DFT results

[r2SCAN+rVV10] Lu2Mg2Si2Te (space group R-3m): net magnetic moment μ = 0.00 μB per atom
[HSE06] Li2Mo3Se3S (space group P1): calculated band gap E_g = 2.08 eV
[r2SCAN] RePt6Ge (space group Fm-3m), (111) surface: surface energy γ = 1.50 J/m²
[r2SCAN] SrCa2Al6C6 (space group P-3m1): formation energy per atom = -0.31 eV atom⁻¹
[r2SCAN] Ni2IrPd7 (space group P4/mmm): bulk modulus B_0 = 199 GPa
[r2SCAN+rVV10] KAcTe2 (space group R-3m): ρ_calc = 5.31 g/cm3, decomposition energy (negative if stable) = -107 meV atom⁻¹, cohesive energy = 4.20 eV atom⁻¹
[r2SCAN+D4] GeSbBr (space group P-3m1): formation energy per atom = -0.19 eV atom⁻¹
[HSEsol] LaTaO4 (space group P21): net magnetic moment μ = 0.00 μB per atom
[r2SCAN] Na2ZrTeO6 (space group R3): bulk modulus B_0 = 77 GPa
[r2SCAN] Au5Zn (space group Cmmm), (131) face: E_vac − E_F = 5.05 eV
[r2SCAN] AgSc15O15(SeO3)7(SeO4) (space group P1): formation energy per atom = -2.57 eV atom⁻¹
[r2SCAN] silica sodalite (SiO2): formation energy per atom = -3.00 eV atom⁻¹ [experimental value: SiO2 (alpha quartz, P3121): formation enthalpy = -910.94 kJ/mol]
[r2SCAN] Zn4GaAl5S12 (space group P1), (001) surface: surface energy γ = 0.51 J/m²
[r2SCAN] Zr2BN (space group P63/mmc), (10-13) surface: surface energy γ = 2.28 J/m²
[r2SCAN] Sc2NiIr (space group Fm-3m): formation energy per atom = -0.83 eV atom⁻¹
[r2SCAN] zinc silicon nitride (space group I-42d): formation energy per atom = -0.96 eV atom⁻¹
[r2SCAN] BaRhSi (space group P213): net magnetic moment μ = 0.00 μB per atom
[r2SCAN+rVV10] ScGeSe (space group P4/nmm): volume = 19.4 A^3/atom
[r2SCAN+rVV10] tin telluride (space group I4/m): modulus of elasticity in shear = 14 GPa, Young's modulus = 34 GPa [experimental value: SnTe (Fm-3m): shear modulus = 20.8 GPa (isotropic average of measured elastic constants), Young's modulus = 51.2 GPa (ultrasonic pulse echo)]
[r2SCAN] V2Fe (space group I4/mmm): net magnetic moment μ = 0.00 μB per atom
[r2SCAN] NaZnGe (space group P4/nmm): modulus of elasticity in shear = 21 GPa, Young's modulus = 54 GPa
[r2SCAN] ZnAlON (space group Pca21): modulus of elasticity in shear = 82 GPa, Young's modulus = 213 GPa
[r2SCAN] Mn7Ni2Al7 (space group Pmmm) (remark: the magnetic order is undecided): largest local moment = 3.64 μB, net magnetization = 0.65 T, absolute spin polarisation at the Fermi level = 37 %, lowest energy among non-FM spin configurations, referenced to FM = -44 meV per magnetic atom
[HSE06] SrBiO2Cl (space group I4mm): calculated minimum vertical gap between the valence and conduction bands = 3.57 eV [experimental value: SrBiO2Cl (Cmcm): band gap = 3.5 eV (powder)]
[r2SCAN+rVV10] Ag3In2(PO4)3 (space group C2/c): bulk modulus B_0 = 103 GPa
[r2SCAN] CsNbTe2 (space group P63/mmc), (0001) face (remark: may be polar): surface energy γ = 0.78 J/m²
[r2SCAN] SrIn14TcO24 (space group P-1): ρ_calc = 6.82 g/cm3, decomposition energy (negative if stable) = 41 meV atom⁻¹, cohesive energy = 4.63 eV atom⁻¹
[r2SCAN] Na3La(O2)3 (space group P1): volume = 12.6 A^3/atom
[r2SCAN] Sc13Ge16 (space group Cmmm): volume = 19.5 A^3/atom
[HSE06] K3Al11O18 (space group C2): calculated minimum vertical gap between the valence and conduction bands = 5.05 eV
[HSE06] Tm2Hf2O7 (space group P1) (remark: 4f levels left out): calculated band gap E_g = 6.03 eV
[r2SCAN] CaTi4Sn3O12 (space group P21/m): net magnetic moment μ = 0.00 μB per atom